According to PBEsol, cubic LiZrIrSi (space group No. 216) has a V/N of 15 A^3/atom.
At the DSH level, tetragonal K₂UO₄ (potassium monouranate) (space group No. 139) (+3% biaxial strain in the (100) plane, other dimensions held) shows a calculated direct gap Eg,dir of 6.321 eV.
At the WC level, orthorhombic Mn₂CoSn₃ (space group No. 65) shows a mean density of states in a window of roughly ±0.2 eV centred on EF of 0.697 states/eV per atom, a spin polarisation of the electronic states near the Fermi level of -51.79 % and a maximum spin magnetic moment on a single atom of 2.188 μB.
At the PBEsol+DMFT level, hexagonal FeO (iron monoxide) (space group No. 186) (on the lattice of CoO) shows a maximum PM-phase persistent d-shell moment of 3.686 μB and a largest instantaneous d-electron local moment of 3.731 μB.
At the PET-MAD-S 1.6 (machine-learned potential) level, rhombohedral ordered Sn₁.₅Ge₁.₅Pb (space group No. 160) shows a V/N of 32 A^3/atom.
At the MACE-MPA-0 (machine-learned potential) level, cubic PtCu₃ (space group No. 221) (+1.5% uniaxial strain along [110]) shows an E(ε) − E(0) of 1.326 meV per atom and a uniaxial normal stress (compression negative) of 2.104 GPa.
According to MACE-MPA-0 (machine-learned potential), tetragonal Yb₄Bi₂O (space group No. 139) has a V/N of 27 A^3/atom.
At the PBEsol level, N-Nb2O5 (space group C2/m) (-2.4% biaxial strain in the (001) plane) (remark: doubtful: the cell isn't fully relaxed) shows an electron band mass of 0.72 m_e. As measured, Nb2O5 (α) has an electron mass of 4 m_e (oxygen-deficient, n-type, Seebeck effect).
According to r²SCAN, orthorhombic Au₂CuAgIn₄Te₈ (space group No. 38) (+2% biaxial strain in the (001) plane) has a lattice parameter a of 9.205 Å, a unit cell dimension b of 9.221 Å, a cell parameter along the c axis of 12.47 Å, a D_calc of 6.415 g/cm^3, a mean nearest-neighbour (NN) spacing of 2.729 Å and a distance from silver to the closest atom in its first coordination shell of 2.766 Å.
According to HSE06+D3, C6H6BIO2 (space group P-1) has a calculated band gap of 4.5 eV.
At the LAK level, tetragonal Pb₄ZnS₅ (space group No. 79) (on the lattice of Pb4CdS5) shows an electron band mass of 0.36 m_e.
At the LDA level, tetragonal CoNi₇ (space group No. 139) shows a calculated band gap of 0.0 eV.
According to LDA, tetragonal Ba₂IrO₄ (space group No. 139) has a mean density of states in a window of roughly ±0.2 eV centred on EF of 0.497 states/eV per atom.
According to r2SCAN-L, Co8Fe4AlSi3 (space group Pm-3m) has a mean density of states in a window of roughly ±0.4 eV centred on EF of 0.662 states/eV per atom, a spin polarisation of the electronic states near the Fermi level of -47.25 % and a maximum spin magnetic moment on a single atom of 2.914 μB.
At the r²SCAN level, monoclinic Ba₂CaTaO₆ (space group No. 12) (+0.5% biaxial strain in the (001) plane) shows a lattice parameter a of 10.47 Å, a unit cell dimension b of 6.034 Å, a cell parameter along the c axis of 6.044 Å, a D_calc of 6.331 g/cm^3, a mean nearest-neighbour (NN) spacing of 2.172 Å and a distance from tantalum to the closest atom in its first coordination shell of 1.991 Å.
According to PET-OMat-S (machine-learned potential), tetragonal NbCo₂Al (space group No. 123) has a V/N of 13 A^3/atom.
At the PBE0@PBE level, monoclinic ZrPtS₄ (space group No. 10) (+1% biaxial strain in the (100) plane) shows a calculated direct gap Eg,dir of 2.492 eV.
At the LDA level, tetragonal Ru₃Pt₂NiAl₂ (space group No. 123) (+3.6% shear strain between [001] and [110]) shows a mean density of states in a window of roughly ±0.2 eV centred on EF of 0.956 states/eV per atom.
At the MACE-MPA-0 (machine-learned potential) level, rhombohedral Cd₃MgS₂Se₂ (space group No. 166) shows a GH of 30.50 GPa, a Young's modulus E in the Hill approximation of 79.12 GPa, an elastic stiffness c11 of 106.1 GPa, an elastic stiffness c12 of 43.55 GPa, an elastic stiffness c13 of 44.99 GPa and an elastic stiffness c33 of 105.1 GPa.
According to PBEsol, orthorhombic BaAg₂MnS₄ (space group No. 23) has a lattice parameter a of 6.086 Å, a unit cell dimension b of 7.119 Å, a cell parameter along the c axis of 7.955 Å, a D_calc of 5.167 g/cm^3 and a mean nearest-neighbour (NN) spacing of 2.380 Å.
According to PET-OMat-S (machine-learned potential), rhombohedral SrCa₃Pt₂Pd (space group No. 160) (R3m order with 25% unlike pairs) has a V/N of 26 A^3/atom.
According to r²SCAN, trigonal Nb₂MoReSe₈ (space group No. 156) (remark: doubtful: it includes the strain energy of another functional's geometry) has a formation enthalpy of -0.7 eV atom⁻¹.
At the r²SCAN level, rhombohedral Rb₂KAg₃Sb₂ (space group No. 166) (+2% biaxial strain in the (10-10) plane) shows a lattice parameter a of 6.290 Å, a cell parameter along the c axis of 23.37 Å, a D_calc of 4.742 g/cm^3, a mean nearest-neighbour (NN) spacing of 3.109 Å, a distance from rubidium to the closest atom in its first coordination shell of 3.642 Å and a maximum distance from Rb to its first-shell neighbors of 4.121 Å.
At the HSE06 level, Ta5WMo4 (space group P4/mmm) shows a bulk modulus B0 of 251 GPa.
At the PET-OMAD-S (machine-learned potential) level, hexagonal AgZn₅ (space group No. 189) shows a bulk modulus B0 of 106 GPa.
According to rVV10, monoclinic C₂₁H₁₂OS₂ (space group No. 13) has a calculated direct gap Eg,dir of 0.768 eV.
At the LDA level, Hf2VGe2 (space group P4/mbm) shows a mean density of states in a window of roughly ±0.2 eV centred on EF of 0.533 states/eV per atom.
At the PBEsol level, monoclinic Pb₅HgS₆ (space group No. 12) (-1.6% biaxial strain in the (001) plane) (remark: doubtful) shows an orientationally averaged effective hole mass (harmonic average) of 0.195 m_e.
At the mBEEF level, Ti6Nb3FeIr2 (space group Cmmm) (remark: doubtful: it includes the strain energy of another functional's geometry) shows a formation enthalpy of -0.4 eV atom⁻¹.
According to PET-OMat-S (machine-learned potential), Sc2Al2GaN5 (space group R-3m) has a formation enthalpy of -1.2 eV atom⁻¹.
According to HSE06+D3, orthorhombic C₁₀H₄F₂O₂S (space group No. 62) (at 6 GPa) has a V/N of 9 A^3/atom. As measured, C10H4F2O2S (Pnma) at ambient pressure has a volume of 11.22 Å³/atom (120 K, diffraction).
At the HSE06@PBE level, trigonal GaAl₅P₆ (space group No. 157) (+0.5% uniaxial strain along [11-20]) shows a calculated band gap of 2.4 eV.